GaPtLaN [P4/nmm]
functional: hybrid DFT (HSE06)
calculated band gap: 0.00 eV

silicon phosphide (SiP) [P-3m1]
functional: PBE0
calculated band gap: 1.45 eV
experiment: SiP (Cmc21): band gap = 1.71 eV

aluminum sulfide (Al2S3) [I41md]
functional: DFT (PBEsol)
calculated band gap: 3.02 eV
experiment: Al2S3 (wurtzite): band gap = 4.1 eV (298 K)

MgGa2GeN4 [Amm2]
functional: hybrid DFT (HSE06)
calculated band gap: 1.72 eV

weberite-type NbGd3O7 [C2221], [010], [100] shear strain component = +1.5%
functional: hybrid DFT (HSE06)
calculated band gap: 4.16 eV

HfZrO2Se2 [Pmm2], at 8 GPa
functional: DFT (PBEsol)
calculated band gap: 0.61 eV

PdNiZrSi2 [I-4m2]
functional: TM
calculated band gap: 0.00 eV

germanium carbide (GeC) [P3m1]
functional: GFN1-xTB (tight binding)
remark: doubtful: it relaxed to a cell whose proportions differ from the given one's by over 8%
calculated band gap: 0.00 eV

Ag2NiPd9 [P4/mmm]
functional: DFT (PBEsol)
calculated band gap: 0.00 eV

Sn4Pb4SeTe7 [R3m], external pressure of 1.5 GPa
functional: rSCAN
calculated band gap: 0.40 eV

ordered PtS1.25Te0.75 [Pm], [100], [010] shear strain component = +3%
functional: r2SCAN+D3(BJ)
calculated band gap: 0.00 eV

C7H10O5 [P1]
functional: hybrid DFT (HSE06)
calculated band gap: 6.63 eV